Calculated properties

compound  space group  case  method  computed E<sub>g</sub> [eV]  experiment
tetragonal intermetallic Co<sub>3</sub>Zn<sub>2</sub>  P4/mmm, no. 123  -  optPBE-vdW  0.00  -
tetragonal zinc telluride ZnTe  P4<sub>2</sub>/mnm, no. 136  applied [110]–[001] shear of +4.5%  r2SCAN+D3(BJ)  1.91  unstrained ZnTe (F-43m): band gap 2.39 eV (2 K)